{"compound": "β-NaFeO₂", "method": "rev-vdW-DF2", "theoretical energy band gap [eV]": 1.54}
{"compound": "brannerite-type MgV2O6", "space_group": "C2/m", "method": "r²SCAN0", "theoretical energy band gap [eV]": 5.41}
{"compound": "KBiSe2", "space_group": "R-3m", "system": "on the r2SCAN+rVV10 structure", "method": "r²SCAN0", "theoretical energy band gap [eV]": 2.57, "measured": "band gap 1.09 eV (powder, diffuse reflectance)"}
{"compound": "HgIn2S4", "space_group": "Fd-3m", "method": "BLYP", "theoretical energy band gap [eV]": 0.00, "measured": "band gap 2.0 eV (spinel, 300 K, direct, optical)"}
{"compound": "trigonal MgBr₂", "space_group": "P3̄m1", "method": "r²SCAN0", "theoretical energy band gap [eV]": 6.90, "measured": "band gap 8.2 eV"}
{"compound": "pyrite-type RhSe2", "space_group": "Pa-3", "system": "on the r2SCAN structure", "method": "HISS", "theoretical energy band gap [eV]": 0.00, "measured": "RhSe2 (phase not stated): optical gap 0.6 eV (298 K)"}
{"compound": "OsO2", "space_group": "P42/mnm", "method": "r²SCAN", "theoretical energy band gap [eV]": 0.00}
{"compound": "tetragonal Cd₃As₂", "space_group": "I4₁/acd", "method": "vdW-DF2", "theoretical energy band gap [eV]": 0.00, "measured": "optical gap 0.08 eV (5 K, infrared reflectivity)"}
{"compound": "orthorhombic Cd₄P₂I₃", "space_group": "Pbca", "system": "geometry optimized at the r²SCAN+rVV10 level", "method": "r²SCANh", "theoretical energy band gap [eV]": 2.52}
{"compound": "cubic IrSb₃", "space_group": "Im3̄", "system": "structure from r2SCAN relaxation", "method": "DD-r²SCANH", "remark": "without spin–orbit coupling, which may invert its bands", "theoretical energy band gap [eV]": 0.55}
{"compound": "α-NiS", "method": "HSE06+D3", "remark": "D3 may have made this false", "theoretical energy band gap [eV]": 2.10, "measured": "band gap 0.15 eV (hexagonal NiAs-type, low-temperature phase, single crystal, optical reflectivity)"}
{"compound": "tetragonal K₃NaSn₃Se₈", "space_group": "P4/nbm", "method": "HSEsol", "theoretical energy band gap [eV]": 2.44, "measured": "K3NaSn3Se8 (tetragonal): band gap 2.2 eV"}
{"compound": "HoVO4", "space_group": "I41/amd", "method": "r²SCAN0", "remark": "4f levels left out", "theoretical energy band gap [eV]": 5.68, "measured": "band gap 3.79 eV (optical absorption)"}
{"compound": "orthorhombic Ba₃Dy₂P₄S₁₆", "space_group": "Pbcn", "system": "structure from r2SCAN relaxation", "method": "G0W0 from r²SCAN", "remark": "4f levels left out", "theoretical energy band gap [eV]": 4.13}
{"compound": "orthorhombic BaZnOS", "space_group": "Cmcm", "system": "structure from r2SCAN relaxation", "method": "r²SCANh", "theoretical energy band gap [eV]": 3.35, "measured": "band gap 3.9 eV (powder, diffuse reflectance)"}
{"compound": "BaHgSe2", "space_group": "Pmc21", "system": "on the r2SCAN+rVV10 structure", "method": "G0W0 from r²SCAN, plus r²SCAN's shift by spin-orbit coupling", "theoretical energy band gap [eV]": 1.79, "measured": "band gap 1.56 eV (optical diffuse reflectance spectroscopy)"}
{"compound": "orthorhombic Cu₂ZnSiS₄", "space_group": "Pmn2₁", "method": "r²SCAN0", "theoretical energy band gap [eV]": 3.69, "measured": "band gap 3.25 eV (orthorhombic, wurtzite-derived)"}
{"compound": "tetragonal Cu₂ZnSnSe₄", "space_group": "I4̄2m", "system": "structure from r2SCAN relaxation", "method": "HLE17", "theoretical energy band gap [eV]": 0.08, "measured": "Cu2ZnSnSe4 (tetragonal (kesterite or stannite), I-4): band gap 0.95 eV (300 K, spectroscopic ellipsometry)"}
{"compound": "monoclinic NaH₃Se₂O₆", "space_group": "P2₁/c", "system": "structure from r2SCAN relaxation", "method": "PBE0", "theoretical energy band gap [eV]": 6.57, "measured": "optical gap 4.95 eV (α, single crystal, 293 K, optical absorption edge)"}
{"compound": "monoclinic Eu₂W₃O₁₂", "space_group": "C2/c", "method": "r²SCAN+rVV10, corrected for spin-orbit coupling", "theoretical energy band gap [eV]": 0.70}
{"compound": "γ-CsPbI3", "space_group": "Pnma", "method": "revTPSS", "theoretical energy band gap [eV]": 1.87}
{"compound": "Ca2Fe2O5", "space_group": "Pnma", "method": "rVV10", "theoretical energy band gap [eV]": 0.18}
{"compound": "monoclinic Ba₂ZnV₂O₈", "space_group": "P2₁/c", "system": "structure from r2SCAN relaxation", "method": "HSE", "theoretical energy band gap [eV]": 5.14}
{"compound": "rock-salt RbCl", "space_group": "Fm3̄m", "system": "geometry optimized at the r²SCAN+rVV10 level", "method": "CAM-B3LYP", "theoretical energy band gap [eV]": 9.20, "measured": "band gap 8.2 eV (rocksalt, 80 K, direct, Γ15(3/2)-Γ1 interband threshold, optical absorption)"}
{"compound": "TlAsS2", "space_group": "P21/c", "method": "r²SCANh", "theoretical energy band gap [eV]": 2.46, "measured": "band gap 1.8 eV (lorandite)"}
{"compound": "tetragonal Eu₂ZnGe₂OS₆", "space_group": "P4̄2₁m", "method": "r²SCAN", "theoretical energy band gap [eV]": 0.00, "measured": "band gap 2.35 eV (powder, diffuse reflectance)"}
{"compound": "alpha-Al₂O₃", "space_group": "R3̄c", "method": "HSE06+D3", "theoretical energy band gap [eV]": 8.43, "measured": "band gap 8.7 eV (α, single crystal)"}
{"compound": "wittichenite BiCu₃S₃", "system": "structure from r2SCAN relaxation", "method": "HISS", "theoretical energy band gap [eV]": 2.06, "measured": "band gap 1.2 eV (wittichenite)"}
{"compound": "Ti4O7", "space_group": "P-1", "system": "on the r2SCAN+U structure", "method": "HSE", "theoretical energy band gap [eV]": 1.23, "measured": "Ti4O7 (phase not stated): optical gap 0.25 eV (low-temperature phase, absorption onset near 5 um, optical absorption onset)"}
{"compound": "orthorhombic HgCl₂", "space_group": "Pnma", "method": "SCAN", "theoretical energy band gap [eV]": 3.27, "measured": "band gap 4.4 eV"}
{"compound": "beta-CdTeO₃", "method": "r²SCAN", "theoretical energy band gap [eV]": 3.07, "measured": "CdTeO3 (phase not stated): band gap 3.9 eV (direct)"}
{"compound": "monoclinic Hg₃Se₂Br₂", "space_group": "C2/m", "method": "HSE06, corrected for spin-orbit coupling", "theoretical energy band gap [eV]": 2.48, "measured": "band gap 2.22 eV (direct)"}